DFT results

1. La4PdCuZn2 (space group P-6m2): rVV10 (remark: without LO-TO splitting) maximum zone-center phonon frequency (no LO-TO splitting) 191 cm⁻¹
2. zinc-blende magnesium selenide (space group F-43m): PBEsol+D3 hole effective mass mh* harmonically averaged over directions 0.505 m₀
3. Au2 Ba1 Hf1 S4 (space group I222): r2SCAN hole effective mass mh* harmonically averaged over directions 0.602 m₀
4. chalcopyrite zinc germanium arsenide, (100)-plane biaxial strain: +3%: PBEsol0 computed Eg 1.06 eV; vs lab value: unstrained ZnGeAs2 (chalcopyrite, I-42d): band gap = 1.15 eV (at Γ)
5. C8 O4 Se2 (space group Pca2_1): PBEsol+D3(BJ) hole effective mass mh* harmonically averaged over directions 1.808 m₀
6. B4 Cr1 Cu1 Nb4 (space group P4/m): LDA near-Fermi-level density of states (DOS, window half-width ≈ 0.2 eV) 0.238 states/eV per atom
7. Cl4 Cu2 Mg1 (space group Aem2), at a pressure of 0.5 GPa: GFN1-xTB (tight binding) CBM effective mass 0.76 m₀
8. Mo1 Si4 Ti1 Zr2 (space group Pm): MACE-MPA-0 (machine-learned potential) (remark: without LO-TO splitting) maximum zone-center phonon frequency (no LO-TO splitting) 378 cm⁻¹
9. Ag2SiO3 (space group P212121), +0.8% uniaxial strain along [010]: r2SCAN cell length a 4.542 Å, b-axis lattice constant 7.038 Å, unit-cell edge length c 10.10 Å, density ρ 6.005 g/cc, average distance from each atom to its closest neighbor 1.821 Å, shortest Ag nearest-neighbour distance 2.144 Å; vs lab value: Ag2SiO3 (P212121): a = 4.527, b = 7.108, c = 9.959 Å (diffraction, on the paper's own axes); unstrained Ag2SiO3 (orthorhombic, P212121): density = 6070 kg/m³
10. SrO (space group Pm-3m), at 20 GPa: HSE06 CBM effective mass 0.45 m₀; vs lab value: SrO (Fm-3m) at ambient pressure: electron mass = 0.77 m_e (polaron, Hall mobility)
11. rutile copper(II) fluoride (space group P4_2/mnm): PET-OMat-S (machine-learned potential) (remark: not the ground state) volume 11.6 A^3/atom; vs lab value: CuF2 (P21/c): volume = 11.57 Å³/atom (diffraction)
12. dicobalt boride (Co2B) (space group Fddd), ferromagnetic (100) sheets with alternating magnetization: r2SCAN computed Eg 0.00 eV; vs lab value: Co2B (I4/mcm): band gap = 0 eV (a metal, no gap)
13. Ni3 Pt4 Si4 V1 (space group Pm): SevenNet-0 (machine-learned potential) volume 13.2 A^3/atom
14. C1 Ge5 Hf1 Si5 (space group P3m1): HSE06 (remark: doubtful: it includes the strain energy of another functional's geometry) E_form 0.34 eV per atom
15. Ga2 Pt1 Si1 Sr1 (space group I4mm): r2SCAN cell length a 4.315 Å, unit-cell edge length c 10.63 Å, density ρ 7.555 g/cc, average distance from each atom to its closest neighbor 2.612 Å, shortest Si nearest-neighbour distance 2.387 Å, longest Si bond length in the first coordination shell 2.684 Å
16. low cristobalite (silica): rigid-ion Morse (force field) volume 13.3 A^3/atom; vs lab value: volume = 14.40 Å³/atom (338 K, diffraction)
17. Sr3Ga3Si2SbO14 (space group P321): r2SCAN (remark: doubtful) hole effective mass mh* harmonically averaged over directions 5.170 m₀
18. Cr1 Fe1 Pt2 (space group Pmmn): PBEsol (remark: doubtful) volume 13.3 A^3/atom
19. Al1 Ba1 F1 Te2 (space group P4/mmm): PET-MAD-S 1.6 (machine-learned potential) lowest Γ-point phonon frequency excluding acoustic modes (imaginary reported as negative) -254.5 cm⁻¹
20. N6 Sc8 Zr1 (space group R-3), at a pressure of 4.5 GPa: r2SCAN near-Fermi-level density of states (DOS, window half-width ≈ 0.4 eV) 0.349 states/eV per atom
21. Al5 Nb1 Ti6 (space group P2/m): r2SCAN near-Fermi-level density of states (DOS, window half-width ≈ 0.4 eV) 0.771 states/eV per atom
22. iridium monosilicide (IrSi) (space group P2_1/c), (001)-plane biaxial strain: -2.4%: HSE06 volume 13.3 A^3/atom; vs lab value: unstrained IrSi (Pnma): volume = 13.99 Å³/atom (diffraction)
23. Ca3 O5 Sn1 (space group I4/mcm): rigid-ion Morse (force field) lowest Γ-point phonon frequency excluding acoustic modes (imaginary reported as negative) -171.4 cm⁻¹
24. Mn1 Pt1 Si2 (space group P2_1), magnetic ordering: ferromagnetic: vdW-DF-cx net spin moment 0.26 Bohr magnetons per atom
25. Ag1 Na1 S4 Sn1 Zn1 (space group I-4), (100)-plane biaxial strain: +2%: HSE06 volume 24.2 A^3/atom
26. Ge3Si3C4 (space group Imm2): PET-OMat-S (machine-learned potential) incompressibility 143 GPa
27. F6 K2 La1 Na1 (space group I4/m), (001)-plane biaxial strain: +1.5%: M05 computed smallest direct gap 9.177 eV
28. Co1 Fe3 Ni12 (space group P4/mmm): r2SCAN density ρ 8.930 g/cc, average distance from each atom to its closest neighbor 2.479 Å, cell length a 3.512 Å, unit-cell edge length c 14.03 Å, mean Fe-site bond distance (CN = 12) 2.483 Å
29. Ge2 Np1 Rh2 (space group I4/mmm), (110)-plane biaxial strain: +1.5%, cell clamped out of plane: r2SCAN computed Eg 0.00 eV
30. Cr1 O6 Sr2 Ti1 (space group P1): r2SCAN net spin moment 0.20 Bohr magnetons per atom
31. FeCo2Ga3 (space group P4/mmm): SevenNet-0 (machine-learned potential) Hill shear modulus 54.86 GPa, Hill Young's modulus EH 146.4 GPa, C11 187.5 GPa, C12 133.9 GPa, C13 125.9 GPa, C33 178.7 GPa
32. Cl2 F12 K1 Rb1 (space group R-3), (11-20)-plane biaxial strain: +1%: PET-OMat-S (machine-learned potential) E_strain 0.225 meV/atom, mean biaxial stress (tension positive) 0.236 GPa